{"compound": "zinc-blende indium phosphide", "space_group": "No. 216", "expt.": "formation enthalpy = -75 kJ/mol (298 K, thermochemical tables)", "method": "LDA", "E_form [eV/atom]": -0.2}
{"compound": "Cu₂PF", "space_group": "No. 115", "method": "PW91", "near-Fermi-level density of states (DOS, window half-width ≈ 0.2 eV) [states/eV per atom]": 0.251, "⟨v_F⟩ [10⁵ m/s]": 6.617}
{"compound": "MgCrPBr", "space_group": "No. 25", "system": "+4.5% shear strain between [010] and [001]", "method": "LDA", "net magnetization [μB per atom]": 1.0}
{"compound": "TiNi", "space_group": "P4/mmm", "expt.": "TiNi (B2, Pm-3m): formation enthalpy = -67.7 kJ/mol (298.15 K, calorimetry)", "method": "PET-OMat-S (machine-learned potential)", "E_form [eV/atom]": -0.4}